[hybrid DFT (HSE06)] strontium niobium oxide (SrNb6O16) (Amm2, no. 38): calculated minimum vertical gap between the valence and conduction bands = 3.79 eV, calculated band gap including spin-orbit coupling = 3.13 eV
[hybrid DFT (HSE06)] MgBe2Te3 (Cmc21): calculated minimum vertical gap between the valence and conduction bands = 3.33 eV, calculated band gap including spin-orbit coupling = 2.84 eV
[hybrid DFT (HSE06)] lutetium stannate (Fd-3m, no. 227): calculated minimum vertical gap between the valence and conduction bands = 4.42 eV
[hybrid DFT (HSE06)] In2Ti2O7 (Pnma): calculated minimum vertical gap between the valence and conduction bands = 2.59 eV, calculated band gap including spin-orbit coupling = 2.59 eV
[r2SCANh] gallium niobium oxide (GaNb3O9) (Pmc21, no. 26): calculated minimum vertical gap between the valence and conduction bands = 3.94 eV, calculated band gap including spin-orbit coupling = 3.92 eV, ρ_calc = 5.25 g/cm3, energy relative to competing phases = 92 meV per atom
[HSE06+D3] WSeS (P-3m1): calculated minimum vertical gap between the valence and conduction bands = 2.29 eV, calculated band gap including spin-orbit coupling = 1.06 eV, ρ_calc = 9.16 g/cm3, energy relative to competing phases = 10 meV per atom [experiment: WSeS (P3m1): optical gap = 1.89 eV (film, 1 layer, 4 K, reflectance contrast and photoluminescence); WSeS (alloy, P63/mmc): optical gap = 1.77 eV (1 layer, micro-photoluminescence peak)]
[hybrid DFT (HSE06)] barium yttrium magnesium oxide (BaY2MgO5) (Immm, no. 71): calculated minimum vertical gap between the valence and conduction bands = 4.47 eV
[hybrid DFT (HSE06)] La12Ga20O47Se (P1): calculated minimum vertical gap between the valence and conduction bands = 3.56 eV, calculated band gap including spin-orbit coupling = 3.54 eV, ρ_calc = 6.26 g/cm3, energy relative to competing phases = 31 meV per atom
[hybrid DFT (HSE06)] Zn2Ge3O8 (P4332): calculated minimum vertical gap between the valence and conduction bands = 4.64 eV, calculated band gap including spin-orbit coupling = 4.60 eV, ρ_calc = 5.68 g/cm3, energy relative to competing phases = 7 meV per atom [experiment: density = 5.72 g/cm³ (ordered spinel, X-ray density)]
[hybrid DFT (HSE06)] holmium digermanate (P41212, no. 92) (remark: 4f levels left out): calculated minimum vertical gap between the valence and conduction bands = 5.77 eV
[hybrid DFT (HSE06)] CdAu2GeTeSe3 (Cm, no. 8): calculated minimum vertical gap between the valence and conduction bands = 0.44 eV, calculated band gap including spin-orbit coupling = 0.41 eV
[hybrid DFT (HSE06)] Sr3La4O9 (Cc): calculated minimum vertical gap between the valence and conduction bands = 5.33 eV